Simulation summary

rhombohedral WS2 by SevenNet-l3i5+D3(BJ) (machine-learned potential) => E_f -0.97 eV per atom; vs measured: WS2 (P63/mmc): formation enthalpy -259.4 kJ/mol (thermochemical tables)
BaLi2 (space group P6/mmm, No. 191) by DFT (PBEsol) => E_f 0.06 eV per atom
LiInTe2 (space group R3m) by optB88-vdW (remark: doubtful: it includes the strain energy of another functional's geometry) => E_f -0.57 eV per atom
ZrHfN2 (space group P4/mmm, No. 123) by PW91 (remark: doubtful: it includes the strain energy of another functional's geometry) => E_f -1.76 eV per atom
K2Mn2PAs (space group P4mm, No. 99) by DFT (PBE) => E_f -0.43 eV per atom
Fe2CoAl (space group P4/mmm) by DFT (LDA) (remark: doubtful: it includes the strain energy of another functional's geometry) => E_f -0.13 eV per atom
MgGeSi2As4 (space group I-4, No. 82) by DFT (PBE) => E_f -0.06 eV per atom
Ge2BiGaTe5 (space group R3m, No. 160) by PET-OMat-S (machine-learned potential) (remark: doubtful: it includes the strain energy of another functional's geometry) => E_f -0.14 eV per atom
Zn2Mn2AsSb (space group P4mm, No. 99) by PET-OMat-S (machine-learned potential) => E_f 0.06 eV per atom
Hf2ZrTaN4 (space group Cmmm, No. 65) by PET-OMat-S (machine-learned potential) => E_f -1.60 eV per atom
LiInBiCl (space group P-6m2) by PET-MAD-S 1.6 (machine-learned potential) => E_f -0.43 eV per atom
InAuSb2 (space group P-4m2) by DFT (PBE) (remark: doubtful: it includes the strain energy of another functional's geometry) => E_f 0.05 eV per atom
TaWCN (space group P3m1, No. 156) by DFT (PBE) => E_f -0.13 eV per atom
RuCo2MnNi4 (space group P-4m2, No. 115) by PET-OMat-S (machine-learned potential) => E_f 0.04 eV per atom
Sr2FeTaO6 (space group P4/mmm, No. 123) by LAK (remark: doubtful: it includes the strain energy of another functional's geometry) => E_f -3.00 eV per atom
MgSe (space group P63mc, No. 186) by PET-OMat-S (machine-learned potential) => E_f -1.25 eV per atom; vs measured: MgSe (phase not stated): formation enthalpy -65.2 kcal/mol (298 K)
W4BTe (space group I-4m2) by DFT (PBEsol) (remark: doubtful: it includes the strain energy of another functional's geometry) => E_f 1.24 eV per atom
Cu3NbSe2S2 (space group Cmm2, No. 35) by DFT (PBEsol) => E_f -0.56 eV per atom
La2RuAlO6 (space group P4/mmm, No. 123) by DFT (PBE) (remark: doubtful: it includes the strain energy of another functional's geometry) => E_f -2.55 eV per atom
Bi3Sb5 (space group R3m, No. 160) by MACE-MPA-0 (machine-learned potential) => E_f 0.00 eV per atom
ZrPtAl2 (space group Pmma, No. 51) by DFT (PBEsol) => E_f -0.76 eV per atom
GeSn3O8 (space group Pmmm, No. 47) by MACE-MPA-0 (machine-learned potential) (remark: doubtful: it relaxed to a cell whose proportions differ from the given one's by over 8%) => E_f -1.48 eV per atom
Pb2TiSnO6 (space group Fm-3m, No. 225) by DFT (r2SCAN) (remark: doubtful: it includes the strain energy of another functional's geometry) => E_f -2.08 eV per atom
TaWSe4, sheet by DFT (r2SCAN) (remark: doubtful: it includes the strain energy of another functional's geometry) => E_f -0.74 eV per atom
SnGeSi6 (space group Pm, No. 6) by DFT (LDA) => E_f 0.08 eV per atom
Zr6PtZn (space group Pm-3) by DFT (PBE) (remark: doubtful: it includes the strain energy of another functional's geometry) => E_f -0.33 eV per atom
NbSn2S6 (space group P-3m1) by DFT (PBE) (remark: doubtful: it includes the strain energy of another functional's geometry) => E_f -0.51 eV per atom
PtAuNi2Si2 (space group P3m1, No. 156) by DFT (PBEsol) (remark: doubtful: it includes the strain energy of another functional's geometry) => E_f -0.34 eV per atom
CoNiGeSi (space group Pm, No. 6) by DFT (PBE) (remark: doubtful: it includes the strain energy of another functional's geometry) => E_f -0.32 eV per atom
Cu6AsPO8 (space group P23) by vdW-DF => E_f -0.95 eV per atom
MgRuO3 (space group R-3) by DFT (PBEsol) (remark: doubtful: it includes the strain energy of another functional's geometry) => E_f -1.63 eV per atom
WTiO4 (space group Cmmm, No. 65) by DFT (PBE) => E_f -2.44 eV per atom